| Formula | Space group | Case | Functional | Remark | Result | experiment |
|---|---|---|---|---|---|---|
| hexagonal Pd2Ge | P-62m | - | RPBE | - | magnetic moment 0.0 μB/atom | - |
| fluorite-type lead fluoride | - | - | PBE | - | bulk modulus 67 GPa | bulk modulus 61.1 GPa (cubic, 300 K) |
| monoclinic aluminum chloride | #12 | - | revTPSS | it relaxed far from the starting structure | lattice constant a 5.986 Å; lattice constant b 10.367 Å; lattice constant c 7.599 Å; cell angle β 104.48 degrees | a = 5.914, b = 10.234, c = 6.148 Å (diffraction structure refinement, on the paper's own axes) |
| orthorhombic VAu2 | #63 | - | AM05 | - | spin moment of V 1.60 μB | - |
| tetragonal strontium molybdate | - | - | PBE | - | lattice constant a 5.464 Å; lattice constant c 12.190 Å | a = 5.38, c = 11.98 Å (H0_4 type) |
| graphite (C) | P63/mmc | - | MS2 | - | volume 9 Å³/atom | volume 8.82 Å³/atom (diffraction) |
| tetrahedrite Cu12Sb4S13 | - | - | rev-vdW-DF2 | - | magnetic moment 0.0 μB/atom | - |
| monoclinic lead sesquioxide | #14 | - | optB88-vdW | - | lattice constant a 7.648 Å; lattice constant b 5.745 Å; lattice constant c 7.889 Å; cell angle β 112.88 degrees | - |
| chalcostibite copper antimony disulfide | #62 | - | HSEsol | - | calculated band gap 1.6 eV | band gap 1.5 eV (approximate) |
| orthorhombic yttrium orthoferrite | - | - | revPBE+D3 | - | lattice constant a 5.631 Å; lattice constant b 7.604 Å; lattice constant c 5.260 Å | a = 5.576, b = 7.6, c = 5.28 Å (powder XRD, on the paper's own axes) |
| orthorhombic barium manganese fluoride | #36 | - | optB88-vdW | - | bulk modulus 55 GPa | - |
| rocksalt lanthanum phosphide | #225 | - | AM05 | - | formation energy -1.5 eV/atom | formation enthalpy -72.2 kcal/mol, or -1.57 eV/atom (NaCl type) |
| hexagonal Ba4Ge3S9Cl2 | #173 | r2SCAN+rVV10 optimized structure | PBE0 | - | calculated least direct gap 4.53 eV | band gap 2.91 eV (hexagonal) |
| Ti2InC MAX phase | - | - | HSE06+D3 | - | bulk modulus 162 GPa | bulk modulus 148 GPa (MAX phase) |
| tetragonal Cs2Hg6S7 | #102 | - | LAK | - | volume 30 Å³/atom | volume 27.62 Å³/atom (215 K, diffraction) |
| trigonal Sr5Nb4O15 | #165 | - | BLYP | - | electronic permittivity 4.74 | - |